Computed values

tetragonal Ag1 Cd1 Y2 [P4/mmm, no. 123] by r²SCAN -> average volume per atom 24.9 Å^3/atom
monoclinic C2 Li1 O2 [C2/m, no. 12] by OFR2 -> average volume per atom 10.8 Å^3/atom
cubic dimagnesium carbide [Fm-3m, no. 225] by PBEsol -> average volume per atom 13.3 Å^3/atom
C7H9NO2S [P1], at 2 GPa by PET-OMAD-S+D3(BJ) (machine-learned potential) -> average volume per atom 8.3 Å^3/atom [lab value: C7H9NO2S (P1) at ambient pressure: volume = 10.14 Å³/atom (295 K, diffraction)]
orthorhombic Mg4 Sn3 [Immm, no. 71], at 2 GPa by HISS -> average volume per atom 22.4 Å^3/atom
WCo [Pmma] by PBEsol -> average volume per atom 12.7 Å^3/atom
orthorhombic Au4 Pd1 Y1 [Cmcm, no. 63] by PBEsol -> average volume per atom 18.0 Å^3/atom
Mg7SnO8 [R-3m] by MACE-MPA-0 (machine-learned potential) -> average volume per atom 10.4 Å^3/atom
monoclinic ordered In0.5AlGa0.5AsBi [Cm, no. 8] by PBEsol -> average volume per atom 28.4 Å^3/atom
orthorhombic Al1 N1 Zr3 [Cmcm, no. 63], +3% uniaxial strain along [001] by PBEsol -> average volume per atom 17.3 Å^3/atom
trigonal Mo3 S4 Te2 [P3m1, no. 156] by rev-vdW-DF2 -> average volume per atom 20.7 Å^3/atom
chalcopyrite-type CuPN2, -1.2% biaxial strain in the (001) plane by PBEsol -> average volume per atom 9.4 Å^3/atom